DFT results

[PBE0] tetradymite-type Sb2Te2Se (R-3m): computed band-gap energy = 1.1 eV; vs experimental value: band gap 0.34 eV (296 K, optical transmission)
[optB88-vdW] Cu2CoSnS4 (I-42m): computed band-gap energy = 0.1 eV
[PBEsol with ACBN0's U's] Ba1 Cu1 F1 Se1 (P4/nmm, No. 129), r2SCAN-optimized structure: computed band-gap energy = 2.3 eV; vs experimental value: band gap 3.0 eV (298 K, bulk sample, undoped)
[r2SCAN-L] rock-salt CsF (Fm-3m): computed band-gap energy = 5.7 eV; vs experimental value: band gap 10.0 eV